Task: estimate the SevenNet-l3i5 (machine-learned potential) result for Co2N (Pbcn).
Answer: bulk modulus B 228 GPa

Q: What does r2SCAN meta-GGA give for AuIn2 (Fm-3m) (+3% biaxial strain in the (110) plane)?
A: The calculated Eg is 0.00 eV.
In the lab, unstrained AuIn2 (Fm-3m) shows a band gap of 0 eV (a metal, no gap).

Q: What does mBJ give for Sr2NiWO6 (I4/m) (-1% uniaxial strain along [001])?
A: The largest single-site spin moment (m_max) is 1.798 μB.
Experimentally, unstrained Sr2NiWO6 (tetragonal B-site ordered double perovskite, I4/m) has an ordered moment of 1.9 μB (for Ni, 1.5 K, neutron powder diffraction).

Task: estimate the rev-vdW-DF2 result for Sr2CN2H2 (P-3m1).
Answer: hole eff. mass (directional harmonic avg.) 1.334 m_0

Task: estimate the SCAN result for Sn6GeSi5 (P3m1).
Answer: calculated Eg 0.00 eV

Q: What does DFT (PBEsol) give for Ga2Sc4O (I4/mmm) (remark: doubtful: the average over energy may be far from the value at the Fermi level itself, and can even change the other way)?
A: The electronic density of states near the Fermi level (within about 0.2 eV) is 0.571 states/eV per atom.

Q: What does DFT (PBEsol) give for PtVHf2 (P4/mmm)?
A: The bulk modulus B is 170 GPa.

Q: What does DFT (PBEsol) give for CuPt2Cr (P4/mmm)?
A: The bulk modulus B is 230 GPa.

Task: estimate the r2SCAN meta-GGA result for Sn7Ge4Si (P3m1).
Answer: V/N 29.7 Å³ per atom

Q: What does HSE06 hybrid DFT give for YHf3N4 (P63/mmc)?
A: The formation energy per atom is -1.79 eV per atom.

Task: estimate the r2SCAN meta-GGA result for LaYbH2O4 (Pm) (-2.4% biaxial strain in the (100) plane).
Answer: V/N 11.4 Å³ per atom

Task: estimate the r²SCAN-L result for Ti3HfBe8 (Fmmm) (remark: doubtful: it includes the strain energy of another functional's geometry).
Answer: formation energy per atom -0.17 eV per atom

Task: estimate the DFT (PBEsol) result for NiPd4Ru4 (I4/mmm) (+1% uniaxial strain along [001]).
Answer: power reflection coefficient at 589 nm 77.49 %, index of refraction at 589 nm 2.626, imaginary part of the refractive index at 589 nm 5.790, index of refraction at 193 nm 0.782 and imaginary part of the refractive index at 193 nm 2.095

Task: estimate the DFT (PBEsol) result for V6AlGa (P-4m2).
Answer: electronic density of states near the Fermi level (within about 0.4 eV) 1.431 states/eV per atom and largest single-site spin moment (m_max) 0.000 μB

Q: What does DFT (PBEsol) give for TiBaSe3 (P3m1) (on the lattice of BaTiS3)?
A: The electron effective mass m* is 0.54 m_0.

Task: estimate the r2SCAN meta-GGA result for LaAg5Se4 (C2/m) (+1.6% biaxial strain in the (100) plane).
Answer: lattice parameter along the a axis 8.492 angstrom, unit-cell parameter b 14.62 angstrom, c lattice constant 4.473 angstrom, crystal density 6.620 g/cm^3, mean NN distance 2.688 angstrom and minimum first-shell coordination distance d_min of La 3.008 angstrom